{"formula": "CdOsBr6", "sg": "R-3", "xc": "mBEEF", "remark": "doubtful: it includes the strain energy of another functional's geometry", "E_f [eV per atom]": -0.38}
{"formula": "Nb₄Mn₃Fe", "sg": "Pmmm", "xc": "r²SCAN", "remark": "doubtful: it includes the strain energy of another functional's geometry", "E_f [eV per atom]": 0.04}
{"formula": "Mg₂Y₂O₅", "sg": "P6₃/mmc", "xc": "SCAN", "E_f [eV per atom]": -3.34}
{"formula": "Ni₂AgSn₂", "sg": "P3m1", "xc": "PBEsol", "E_f [eV per atom]": -0.20}
{"formula": "Sn₇Ge₇Si₂", "sg": "P3m1", "xc": "r²SCAN", "E_f [eV per atom]": 0.07}
{"formula": "CoAu₂PdIn", "sg": "P3m1", "xc": "r²SCAN", "remark": "doubtful: it includes the strain energy of another functional's geometry", "E_f [eV per atom]": 0.10}
{"formula": "Al5As4Sb", "sg": "I-4", "xc": "vdW-DF2", "E_f [eV per atom]": -0.59}
{"formula": "Sc5Ir6Al", "sg": "Immm", "xc": "HSE06", "E_f [eV per atom]": -1.21}
{"formula": "WSSe", "sg": "P3m1", "case": "P3m1 order with 13% unlike pairs", "xc": "LDA", "remark": "doubtful: it includes the strain energy of another functional's geometry", "E_f [eV per atom]": -0.81}
{"formula": "Cu₂CdGeSe₂Te₂", "sg": "P1", "case": "P1 order with 50% unlike pairs", "xc": "PBEsol", "E_f [eV per atom]": -0.16}
{"formula": "Sn₄TeS₇", "sg": "P3m1", "xc": "r²SCAN-L", "remark": "doubtful: it includes the strain energy of another functional's geometry", "E_f [eV per atom]": -0.44}
{"formula": "MgYRh2Si2", "sg": "P-3m1", "xc": "r²SCAN", "E_f [eV per atom]": -0.92}
{"formula": "Sc₂CuO₄", "sg": "I4/mmm", "xc": "PBEsol", "E_f [eV per atom]": -2.61}
{"formula": "Hg₄As₃P₅", "sg": "P1", "xc": "PET-OMat-S+D3(BJ) (machine-learned potential)", "E_f [eV per atom]": 0.14}
{"formula": "Pb₄SnSe₂Te₃", "sg": "R3m", "xc": "r²SCAN", "E_f [eV per atom]": -0.52}
{"formula": "LuTaS4", "sg": "P2/m", "xc": "r²SCAN+D3(BJ)", "E_f [eV per atom]": -1.63}
{"formula": "Hf₂Pt₃Si₄", "sg": "P3̄m1", "xc": "N12", "E_f [eV per atom]": -0.58}
{"formula": "Zr3Ru", "sg": "Pm-3n", "xc": "MS2", "E_f [eV per atom]": -0.11}
{"formula": "FeNiAl₂", "sg": "P4/mmm", "xc": "MS0", "E_f [eV per atom]": -0.57, "experiment": "AlFe0.5Ni0.5 (alloy, Pm-3m): formation enthalpy = -89 kJ/mol, or -0.4612 eV/atom (high-temperature direct synthesis calorimetry)"}
{"formula": "Mo₂FeB₂", "sg": "P4/mbm", "xc": "PBEsol", "E_f [eV per atom]": -0.50}
{"formula": "As₄S₂TeSeCl₄", "sg": "Cm", "xc": "r²SCAN+D3(BJ)", "E_f [eV per atom]": -0.41}
{"formula": "Mo₂CrRuN₄", "sg": "P3m1", "case": "P3m1 order with 4% unlike pairs", "xc": "HSE06", "remark": "doubtful: it includes the strain energy of another functional's geometry", "E_f [eV per atom]": 0.01}
{"formula": "Mg₆Ir₂Ag", "sg": "P3̄m1", "xc": "PBEsol", "E_f [eV per atom]": -0.22}
{"formula": "NaSrSnNbO₆", "sg": "F4̄3m", "xc": "HSE06", "E_f [eV per atom]": -2.47}